[DFT-HSE06] ScBa2O3F in P4/nmm, No. 129: volume = 16.7 Å³/atom
[HSE12s] Sc2CoAg in P4/mmm: volume = 18.8 Å³/atom
[MACE-MPA-0 (machine-learned potential)] Al4Ag3CuTa4 in P2/m, No. 10: volume = 15.9 Å³/atom
[DFT-r2SCAN] Cu2TiCaGe in I-4m2, No. 119: volume = 17.5 Å³/atom
[PET-OMAD-S+D3(BJ) (machine-learned potential)] Ga2TeSe in P-6m2, No. 187, -1.2% uniaxial strain along [11-20]: volume = 25.1 Å³/atom
[DFT-PBEsol] ZnCu2Ti in Fm-3m, No. 225: volume = 12.9 Å³/atom
[DFT-r2SCAN] Ga7PAs6 in I-4m2, No. 119: volume = 22.4 Å³/atom
[SevenNet-0 (machine-learned potential)] Ba8Si3GeO16 in Pm, No. 6: volume = 16.9 Å³/atom
[MACE-MPA-0 (machine-learned potential)] Al5CuPt2 in Pm, No. 6 (remark: doubtful: it relaxed to a cell whose proportions differ from the given one's by over 8%): volume = 14.8 Å³/atom
[DFT-PBEsol] CdS in R3m, No. 160, +2.25% biaxial strain in the (0001) plane: volume = 25.3 Å³/atom [measured: unstrained CdS (F-43m): volume 24.81 Å³/atom (diffraction)]
[rev-vdW-DF2] α-V2O5 in Pmmn, No. 59: volume = 12.8 Å³/atom [measured: volume 12.80 Å³/atom (292 K, diffraction)]
[DFT-PBEsol] Ga3InPAs3 in R3m, No. 160, +3% uniaxial strain along [1-100]: volume = 23.7 Å³/atom
[DFT (LDA)] Sr2Rh in Fm-3m: volume = 29.5 Å³/atom
[DFT-r2SCAN] Zn3Ca2Se5 in R3m, No. 160: volume = 27.1 Å³/atom
[PET-OMat-S (machine-learned potential)] IrNi2 in P-6m2, No. 187: volume = 12.4 Å³/atom
[PET-OMAD-S (machine-learned potential)] L12 Cu3Al in Pm-3m: volume = 12.0 Å³/atom
[WC] chalcopyrite AlAgS2 in I-42d, No. 122: volume = 20.8 Å³/atom [measured: volume 20.80 Å³/atom (diffraction)]
[DFT-HSE06] Sc2SiGe in Amm2: volume = 18.5 Å³/atom
[DFT-PBEsol] RhCdTlCl6 in P312, No. 149: volume = 27.5 Å³/atom
[HISS] HgW3 in Pm-3n, No. 223: volume = 16.3 Å³/atom
[r2SCAN+D3(BJ)-ATM] InPd5As in P4/mmm, No. 123: volume = 16.0 Å³/atom
[DFT-PBEsol] AgCo2Ru in P3m1, No. 156, at 6 GPa: volume = 12.5 Å³/atom
[MACE-MPA-0 (machine-learned potential)] Mn2ZrB4 in Imm2, No. 44 (remark: doubtful: it relaxed to a cell whose proportions differ from the given one's by over 8%): volume = 9.2 Å³/atom
[DFT-PBEsol] In6ScY in P4/mmm, No. 123: volume = 23.3 Å³/atom
[DFT-PBEsol] RbVCl6 in C2/m (remark: doubtful): volume = 28.2 Å³/atom
[MACE-MPA-0+D3(BJ) (machine-learned potential)] InSc3N4 in Pm-3m, No. 221, -2% uniaxial strain along [111]: volume = 11.4 Å³/atom
[MS2] Al2RuTi in F-43m, No. 216, at 4 GPa: volume = 14.0 Å³/atom
[PET-MAD-S 1.6 (machine-learned potential)] PtAu in P4/mmm, 3 + 3 superlattice: volume = 16.5 Å³/atom
[DFT-HSE06] CsRb2BiF6 in R3, -0.5% biaxial strain in the (0001) plane: volume = 24.1 Å³/atom
[DFT-r2SCAN] kusachiite (CuBi2O4) (remark: not the ground state): volume = 15.1 Å³/atom [measured: volume 15.03 Å³/atom (290 K, diffraction)]
[DFT-PBEsol] lucabindiite (KAs4O6Cl): volume = 17.8 Å³/atom [measured: volume 17.68 Å³/atom (diffraction)]
[DFT-HSE06] Be4SO3 in Amm2, No. 38: volume = 8.8 Å³/atom